LuScSe2BrCl in Pmm2 by vdW-DF → cell volume per atom 28.8 A^3/atom
gamma-Ni2SiO4, biaxial ε_∥ = +0.8%, (110) plane by rigid-ion Morse (force field) → cell volume per atom 9.6 A^3/atom [expt.: unstrained Ni2SiO4 (Fd-3m): volume = 9.30 Å³/atom (293 K, diffraction)]
orthorhombic CoNiB2 in No. 38 by DFT-PBEsol → cell volume per atom 7.7 A^3/atom
tetragonal Sc2GaAlN4 in No. 123, biaxial ε_∥ = -1.2%, (001) plane by DFT (r2SCAN) → cell volume per atom 10.2 A^3/atom
orthorhombic MgSe2 in No. 58 by DFT-PBEsol → cell volume per atom 22.8 A^3/atom
ScAl in P21/m by DFT-PBEsol → cell volume per atom 19.7 A^3/atom
orthorhombic HfScCo in No. 46 by HSE12s → cell volume per atom 18.2 A^3/atom
rhombohedral NiCr2SnO6 in No. 146 by DFT (r2SCAN) → cell volume per atom 10.3 A^3/atom
tetragonal Ag4TiTe4 in No. 121, biaxial ε_∥ = -1.5%, (110) plane by HISS+SOC → cell volume per atom 29.3 A^3/atom
tetragonal MgHgS2 in No. 115, -2% [100] uniaxial strain by revM06 → cell volume per atom 24.1 A^3/atom
cubic Ra2TlTaO6 in No. 225 by r²SCAN-L → cell volume per atom 15.6 A^3/atom
rhombohedral Pb3CdSnS5 in No. 160, -1% [0001] uniaxial strain by DFT (r2SCAN) → cell volume per atom 24.8 A^3/atom
tetragonal La2RhAuC in No. 123 by r²SCAN+D3(BJ)+SOC → cell volume per atom 21.8 A^3/atom
tetragonal CsKH2Cl4 in No. 97 by SevenNet-0+D3(BJ) (machine-learned potential) → cell volume per atom 26.2 A^3/atom
orthorhombic TiPb in No. 63 by HISS → cell volume per atom 21.4 A^3/atom
orthorhombic W2Mo3 in No. 69 by hybrid DFT (HSE06) → cell volume per atom 15.6 A^3/atom
V7Mo in I4/mmm by DFT-PBEsol → cell volume per atom 13.2 A^3/atom
Ba2CaWO6 in C2/m, +2% uniaxial strain along [001] by DFT (LDA) → cell volume per atom 14.3 A^3/atom [expt.: unstrained Ba2CaWO6 (I4/m): volume = 14.81 Å³/atom (diffraction)]
monoclinic Bi4O2S2TeSe in No. 8 by rVV10 → cell volume per atom 26.1 A^3/atom
tetragonal Y3Au2Zn in No. 123 by DFT-PBEsol → cell volume per atom 22.2 A^3/atom
monoclinic Ga4SbAs3 in No. 8 by DFT-PBEsol → cell volume per atom 24.1 A^3/atom
Rb2KTlI4 in P2/m by hybrid DFT (HSE06) → cell volume per atom 48.4 A^3/atom
monoclinic AgInSSe in No. 9 by PET-OMAD-S (machine-learned potential) → cell volume per atom 25.5 A^3/atom
Ti2Zn2C in R-3m by DFT (r2SCAN) → cell volume per atom 14.0 A^3/atom